Calculated properties

GeSSe [Cmmm, #65]; SevenNet-l3i5+D3(BJ) (machine-learned potential) (remark: doubtful: it relaxed to a cell whose proportions differ from the given one's by over 8%); largest normal-mode wavenumber at the simulation cell's Brillouin-zone center 400.7 1/cm
PdLaSi [P63/mmc, #194]; PBEsol+DMFT; max. long-lived d moment (PM state) 0.028 Bohr magnetons; largest unscreened (instantaneous) d-shell local moment 0.752 Bohr magnetons; quasiparticle mass renormalization 1.008
Sn3HgPb2Se6 [C2/m, #12]; MACE-MPA-0 (machine-learned potential); formation enthalpy -0.42 eV atom⁻¹
BiZn3Sr3Na3As2 [Imm2, #44]; PET-OMat-S (machine-learned potential); aggregate shear-wave velocity V_S 1.867 km/s; Debye characteristic temperature from elastic data 205.7 K
ordered Sr0.5Ca0.5LaPd2As2 [C2/m, #12]; PET-OMat-S (machine-learned potential); aggregate shear-wave velocity V_S 1.972 km/s; Debye characteristic temperature from elastic data 231.9 K
ordered Mg0.5Zn0.5S0.5Se0.5 [P-4m2, #115], under biaxial strain of +3% in the (001) plane, other dimensions fixed; mTASK; calculated direct band gap 3.973 eV
RaSnCl6 [R-3]; MVS; hole conductivity effective mass (directional harmonic mean) 2.189 m_0
GeTe [P3m1, #156]; r²SCAN+rVV10; volume per atom 30.9 Å^3/atom; vs observed: GeTe (Fm-3m): volume 27.16 Å³/atom (diffraction)
TiZnIn2 [P4/mmm], on the lattice of ScZnIn2; HSE06 (remark: doubtful); mean Fermi speed 6.673 10⁵ m/s
BaRbCO3F [P-6m2, #187]; PBEsol (remark: doubtful); hole conductivity effective mass (directional harmonic mean) 5.041 m_0
InPtTi2 [P4/mmm, #123]; SevenNet-l3i5 (machine-learned potential); formation enthalpy -0.46 eV atom⁻¹
Cs4FrHBr4 [I4/m, #87]; PBEsol; volume per atom 44.5 Å^3/atom
Te2Se [R3m]; LDA; calculated E_gap 0.38 eV
MoTiCN [P-6, #174]; r2SCAN; formation enthalpy -0.60 eV atom⁻¹
Sn2Si [P3m1, #156]; GFN1-xTB (tight binding); volume per atom 29.6 Å^3/atom
ordered Mg1.75Zn0.25Sn [P-43m, #215]; PBEsol+D3(BJ); volume per atom 24.1 Å^3/atom
Bi2O2Te [I4/mmm], +1.6% biaxial strain in the (001) plane; TPSS; DOS within ~0.2 eV of E_F 0.060 states/eV per atom; energy relative to the unstrained structure 5.183 meV per atom; mean in-plane normal stress in the tension-positive convention 2.571 GPa
pyrochlore Lu2Ge2O7 [Fd-3m, #227]; r2SCAN; lowest zone-center optical phonon frequency (negative if imaginary) 52.00 1/cm; average high-frequency dielectric constant 4.098; long-wavelength refractive index n_∞ averaged over polarisation directions 2.024; signed birefringence (n_ε − n_ω) 0.000
BiSb3In4O12 [Pm]; PBEsol; effective mass of electrons 0.62 m_0
GaCd2AgS4 [I-42m, #121]; vdW-DF3-opt2; formation enthalpy -0.65 eV atom⁻¹
PbSrLi2As2 [P-3m1, #164], in the unit cell of Li2SrPbSb2; HSE06; mean nearest-neighbor separation 2.995 Å; average distance from the As site to its 10 nearest neighbors 3.219 Å
Sc2Sr2O5 [C2/m, #12]; mBJ (remark: doubtful); hole conductivity effective mass (directional harmonic mean) 1.775 m_0
paramontroseite VO2, -1% (001) biaxial strain; PBEsol (remark: without LO-TO splitting); highest Γ-point phonon frequency 652 1/cm; vs observed: unstrained VO2 (low-temperature phase, P21/c): highest zone-centre phonon 710 cm⁻¹ (infrared-active, E perpendicular to a_m, infrared spectroscopy)
In2BiPO8 [Immm]; r2SCAN; formation enthalpy -1.48 eV atom⁻¹